DFT results

1. iron cadmium silicide (FeCdSi₂) (space group No. 31), at 6 GPa: PET-OMat-S (machine-learned potential) volume per atom 16 Å3/atom
2. ordered CuAlS₁.₅Se₀.₅ (space group No. 5): PET-OMat-S (machine-learned potential) volume per atom 19 Å3/atom
3. SnSO₄ (space group No. 62), at 9 GPa: r2SCAN+rVV10 volume per atom 12 Å3/atom; vs experiment: SnSO4 (Pnma) at ambient pressure: volume 13.87 Å³/atom (diffraction)
4. half-Heusler BiMgLi (space group No. 216): optB88-vdW volume per atom 26 Å3/atom
5. NbZrHfVO₈ (space group No. 82), at 1.5 GPa: PBEsol volume per atom 11 Å3/atom
6. HfGeO4 (space group R-3m): revTPSS volume per atom 10 Å3/atom; vs experiment: HfGeO4 (I41/a): volume 10.34 Å³/atom (diffraction)
7. ordered Sc₀.₇₅In₀.₂₅N (space group No. 166): WC volume per atom 12 Å3/atom
8. cubic perovskite AlLaO₃, +1.5% uniaxial strain along [110]: PBE+D3 volume per atom 11 Å3/atom; vs experiment: unstrained AlLaO3 (Pm-3m): volume 11.08 Å³/atom (diffraction)
9. Fe-Co-In-Al compound Fe₃Co₆InAl₂ (space group No. 71): MACE-MPA-0 (machine-learned potential) volume per atom 12 Å3/atom
10. Zr-Cd compound ZrCd₂ (space group No. 194): optB88-vdW volume per atom 21 Å3/atom
11. Rb2KNbO8 (space group I-42m): PBEsol volume per atom 16 Å3/atom
12. B1 InN: r2SCAN volume per atom 13 Å3/atom; vs experiment: InN (P63mc): volume 15.39 Å³/atom (diffraction)